First-principles data

Al2Fe3Mn (#65) was studied in DFT (PBEsol), where its density of electronic states g(E) within roughly 0.4 eV on either side of the Fermi level equals 1.095 states/eV per atom, its spin polarization near the Fermi level equals 34.24 % and its highest spin magnetic moment among all atomic sites equals 1.678 Bohr magnetons.
TaNa2FrO4 (#121) was studied in mBJ, where its calculated Eg^dir equals 6.173 eV.
Within r2SCAN+SOC, BaGa2Al4 (Cmmm) is found to have a formation energy from the elements of -0.3 eV per atom.
Zn3CdSiO6 (#160) was studied in DFT (PBEsol), where its lowest optical phonon frequency at Γ (imaginary shown as negative) equals 35.50 cm-1.
BaAs2 (#11) was studied in PET-OMat-S (machine-learned potential), where its lowest optical phonon frequency at Γ (imaginary shown as negative) equals 46.26 cm-1.
Within DFT (r2SCAN), NbZr5 (#12) is found to have a density of electronic states g(E) within roughly 0.2 eV on either side of the Fermi level of 1.457 states/eV per atom.
3R-MoSe2 (+0.75% [11-20] uniaxial strain) was studied in HSE06+D3(BJ), where its calculated E_gap equals 1.4 eV. When MoSe2 (R3m) is measured, the optical gap is 1.54 eV (nanostructure, 1 layer, photoluminescence).
NaN3 (R-3m) (started as R-3m) was studied in WC, where its calculated E_gap equals 4.1 eV.
Ga3Ir2Ti3 (#189) was studied in MACE-MPA-0 (machine-learned potential), where its Voigt–Reuss–Hill shear modulus equals 54.84 GPa, its VRH-averaged elastic modulus E equals 144.8 GPa, its elastic stiffness constant C11 equals 196.3 GPa, its elastic stiffness constant C12 equals 109.2 GPa, its elastic stiffness constant C13 equals 93.22 GPa and its elastic stiffness constant C33 equals 220.1 GPa.
Within DFT (PBEsol), NiCuTe (F-43m) (at 10 GPa) is found to have a V/N of 15 Å³ per atom.
Within MACE-MPA-0 (machine-learned potential), GeSn2C3 (#156) (remark: without LO-TO splitting) is found to have a maximum zone-center phonon frequency (no LO-TO splitting) of 609 cm-1.
ZnCdGe2P4 (#82) was studied in DFT-LDA, where its V/N equals 20 Å³ per atom.
BiLuLi2Te4 (#10) was studied in TPSSh, where its calculated E_gap equals 1.8 eV.
Within DFT (PBEsol), BaGeF6 (Fm-3m) is found to have a ⟨ε∞⟩ of 1.890, a mean long-wavelength refractive index of 1.375, a refractive index difference ne − no of 0.000 and a lowest optical phonon frequency at Γ (imaginary shown as negative) of -34.64 cm-1.
AuRbSeO2 (#15) was studied in DFT (r2SCAN), where its total (electronic + ionic) dielectric constant equals 6.
Within DFT (r2SCAN), AgCu (Pm-3m) is found to have a density of electronic states g(E) within roughly 0.2 eV on either side of the Fermi level of 0.298 states/eV per atom.
InAu2Sb (R-3m) (+1.6% uniaxial strain along [1-100]) was studied in DFT (r2SCAN), where its lattice constant a equals 4.220 Å, its c-axis lattice parameter equals 18.09 Å, its density ρ equals 11.44 g/cm3, its average distance from each atom to its closest neighbor equals 2.846 Å, its distance from antimony to the closest atom in its first coordination shell equals 2.851 Å and its d_max from Sb to its first coordination shell equals 2.856 Å.
PtK2Se2 (#36) was studied in SevenNet-0 (machine-learned potential), where its V/N equals 29 Å³ per atom.
In5AlNi2Ru4 (#139) was studied in MACE-MPA-0 (machine-learned potential), where its V/N equals 16 Å³ per atom.
InLa2Si2 (#71) was studied in DFT-LDA, where its V/N equals 24 Å³ per atom.
Within PBEsol+SOC, MoCs2OBr5 (#107) (under biaxial strain of +1.5% in the (001) plane) is found to have a magnetization M of 0.1 μ_B/atom.
Ge4MgSSe4 (#160) was studied in HISS (remark: doubtful: it relaxed to a cell whose proportions differ from the given one's by over 8%), where its calculated Eg^dir equals 1.882 eV.
In2AuTi (#123) was studied in HISS, where its calculated E_gap equals 0.0 eV.
MgHg2BeTe4 (#82) was studied in DFT (PBEsol), where its V/N equals 30 Å³ per atom.
Within DFT (PBEsol), HgZn3S2Se2 (#160) (remark: without LO-TO splitting) is found to have a maximum zone-center phonon frequency (no LO-TO splitting) of 322 cm-1.
Within DFT-LDA, pyrite-type GeN2 (#205) (pressurized to 10 GPa) is found to have a calculated Eg^dir of 3.363 eV.
Within r2SCAN+SOC, ScK2RbBr6 (#146) is found to have a V/N of 38 Å³ per atom.
Li4Be4AsP3 (Imm2) was studied in DFT (r2SCAN) (remark: without LO-TO splitting), where its maximum zone-center phonon frequency (no LO-TO splitting) equals 707 cm-1.
TiAu4 (I4/m) (+2.4% biaxial strain in the (110) plane) was studied in DFT (PBEsol), where its E_strain equals 12.00 meV atom⁻¹ and its average in-plane normal stress (+ tensile, − compressive) equals 4.630 GPa.
Al5Ga2As2Sb5 (#160) (+2.4% [0001] uniaxial strain) was studied in PET-OMat-S (machine-learned potential) (remark: without LO-TO splitting), where its maximum zone-center phonon frequency (no LO-TO splitting) equals 336 cm-1.
ZrNb2Si2C5 (P3m1) was studied in DFT (r2SCAN), where its formation energy from the elements equals -0.1 eV per atom.
Within DFT (r2SCAN), Si-III (under biaxial strain of +1% in the (111) plane) is found to have a lattice constant a of 6.679 Å, a density ρ of 2.505 g/cm3, an average distance from each atom to its closest neighbor of 2.320 Å, a distance from silicon to the closest atom in its first coordination shell of 2.316 Å, a d_max from Si to its first coordination shell of 2.413 Å and a strain perpendicular to the (111) plane of -0.431 %. Measurements on Si (Si (III), bcc, Ia-3) find a = 6.62 Å (metastable at atmospheric pressure, recovered after decompression). Measurements on Si (Si-III (gamma), cubic, Ia-3) find a density of 2.559 g/cm³ (metastable, after pressure release).